Calculated properties

alpha-PbBiVO₅, -1.5% uniaxial strain along [001]
functional: GGA-PBEsol
volume: 15.8 Å³/atom

PtCl₃I (space group C2/m, No. 12), -1.2% biaxial strain in the (001) plane
functional: rVV10
volume: 25.3 Å³/atom

Cu₂AlSi₂ (space group P-3m1, No. 164)
functional: HISS
volume: 14.7 Å³/atom

BaTiO3 (space group C2221)
functional: r²SCAN
volume: 13.3 Å³/atom
measured: BaTiO3 (R3m): volume = 12.84 Å³/atom (diffraction)

digallium pentatelluride (Ga₂Te₅) (space group I4/m, No. 87), +2.4% uniaxial strain along [001]
functional: PET-OMAD-S (machine-learned potential)
volume: 30.5 Å³/atom

Sr2CaS3 (space group P-3m1)
functional: r²SCAN+D4
volume: 25.8 Å³/atom

Hf₂MoPd (space group P4/mmm, No. 123)
functional: HISS
volume: 18.2 Å³/atom

KSnHI₂ (space group P2₁/m, No. 11)
functional: rVV10
volume: 32.6 Å³/atom

InGa₂AlP₄ (space group Cm, No. 8)
functional: LDA
volume: 21.0 Å³/atom

CsK2InCl6 (space group R3)
functional: PET-MAD-S 1.6+D3(BJ) (machine-learned potential)
volume: 33.4 Å³/atom

copper(II) metasilicate (CuSiO₃) (space group Pmma, No. 51), -1.5% uniaxial strain along [010]
functional: HSE06+D3(BJ)
remark: not the ground state
volume: 11.1 Å³/atom
measured: unstrained CuSiO3 (R-3): volume = 15.50 Å³/atom (diffraction)

TaVNi₆ (space group Cmmm, No. 65)
functional: GGA-PBEsol
volume: 11.4 Å³/atom

PdO2 (space group P63mc)
functional: r²SCAN+D3(BJ)
volume: 11.3 Å³/atom

Zr₆PtSb₂ (space group P-62m, No. 189), +2.4% biaxial strain in the (11-20) plane
functional: MS-B86bl
volume: 22.5 Å³/atom

MgAl2Se4 (space group R-3m)
functional: BEEF-vdW
volume: 25.6 Å³/atom

SrSe₃ (space group P-42₁m, No. 113)
functional: HSE
volume: 26.2 Å³/atom